First-principles data

Sn2Sc6S (P-3m1) / r2SCAN / lattice constant a 6.538 Å / cell length c 5.349 Å / mass per unit volume 4.522 g/cm3 / average nearest-neighbour interatomic distance 2.616 Å / mean interatomic distance between tin and its 12 nearest neighbouring atoms 3.237 Å
Nb5Te4 (I4/m) / PBEsol / lattice constant a 10.28 Å / cell length c 3.630 Å; vs expt.: a = 10.231, c = 3.719 Å (diffraction)